First-principles data

## tetragonal TaTiAlO6 [P4_2nm]
PBE results
energy of formation: -2.95 eV/atom

## InAlAsBi [P3m1]
PBE results
energy of formation: -0.05 eV/atom

## hexagonal-diamond germanium [P6_3/mmc], biaxially strained by +3.6% in the (0001) plane
LAK results
calculated band gap: 0.00 eV

## rhombohedral SnAu5 [R32]
r²SCAN results
remark: doubtful: the k-mesh, or the interpolation on it, may be too coarse
lattice constant a: 5.117 Å
lattice constant c: 14.63 Å
density: 16.57 g/cm³
mean distance to the nearest neighbour: 2.930 Å
shortest distance from Sn to its first shell of neighbours: 2.955 Å
longest distance from Sn to its first shell of neighbours: 2.982 Å
measured: a = 5.092, c = 14.333 Å (diffraction), density = 16300 kg/m³ (ζ')

## monoclinic Fe4SrRbAs4 [C2/m], at the lattice parameters of KSrFe4As4
rSCAN results
net moment: 0.85 μB/atom

## trigonal zinc tin arsenide [P3m1]
PBE+D3(BJ) results
energy of formation: -0.08 eV/atom
measured: ZnSnAs2 (I-42d): formation enthalpy = -58.6 kJ/mol

## orthorhombic Ni3Y2Ge4 [Cmce]
PBE results
net moment: 0.00 μB/atom

## trigonal Co3NiSiPb [P3m1], -0.5% [0001] uniaxial strain
PBEsol results
volume: 12.8 Å³/atom

## RhCo3 [P-6m2]
PBEsol results
density of states within about 0.2 eV of the Fermi level: 1.045 states/eV per atom
mean Fermi velocity: 3.137 10⁵ m/s
spin polarisation near the Fermi level: -39.92 %
largest spin moment on one atom: 1.828 μB

## orthorhombic GaTlPAs [Pmm2], +2% [001] uniaxial strain, lateral dimensions fixed
LDA results
energy relative to the unstrained cell: 2.903 meV/atom
uniaxial stress, positive in tension: 1.925 GPa

## FeB-type CuY [Pnma]
PBEsol results
density: 6.108 g/cm³
mean distance to the nearest neighbour: 2.712 Å
lattice constant a: 7.060 Å
lattice constant b: 4.418 Å
lattice constant c: 5.315 Å
mean distance from the Cu site to its 2 nearest neighbours: 2.612 Å
measured: a = 7.094 Å (neutron diffraction, on the paper's own axes)

## rhombohedral ordered Si0.5Ge0.5 [R3m]
PBEsol results
remark: without LO-TO splitting
top optical phonon: 461 cm-1
measured: Si0.5Ge0.5 (diamond-type random alloy, Fd-3m): highest zone-centre phonon = 490 cm⁻¹ (film, 300 K, Raman scattering)

## orthorhombic SiC3 [Pmm2], P = 2 GPa
PBE+D3(BJ) results
lattice constant a: 2.807 Å
lattice constant b: 6.176 Å
lattice constant c: 5.104 Å
density: 2.406 g/cm³
mean distance to the nearest neighbour: 1.550 Å
shortest distance from C to its first shell of neighbours: 1.343 Å

## monoclinic Pt3Se2Te4 [C2/m], ordering with C2/m symmetry, 39% of pairs unlike
PBE+D3(BJ) results
density of states within about 0.2 eV of the Fermi level: 0.379 states/eV per atom
energy relative to the Cm order: 15.87 meV/atom

## rhombohedral Al2Cu5Ni [R-3m], at the lattice parameters of AgCu5Al2
PBE results
density of states within about 0.2 eV of the Fermi level: 0.356 states/eV per atom

## CoCu [P-6m2]
PBE results
net moment: 0.79 μB/atom

## tetragonal CuBO2 [I-42d]
PBE results
volume: 8.3 Å³/atom

## RuCoInAl [P4mm]
PBE results
energy of formation: -0.21 eV/atom

## tetragonal Al6WNb [P4/mmm]
optB86b-vdW results
calculated band gap: 0.00 eV

## rhombohedral zinc tin nitride [R3m]
PBE results
volume: 14.1 Å³/atom

## tetragonal ZrHfBa2O6 [P4/mmm]
SCAN results
remark: doubtful
hole mass (harmonic mean over directions): 1.266 m_e

## zinc-blende GaAs [F-43m]
PBEsol+D3 results
calculated smallest direct gap: 0.441 eV
measured: band gap = 1.42 eV (sphalerite, 298 K)

## LaTiO2Se [P4/mmm]
LDA results
density of states within about 0.2 eV of the Fermi level: 0.328 states/eV per atom

## rock-salt cadmium telluride
PBE results
volume: 28.8 Å³/atom
measured: CdTe (F-43m): volume = 34.01 Å³/atom (diffraction)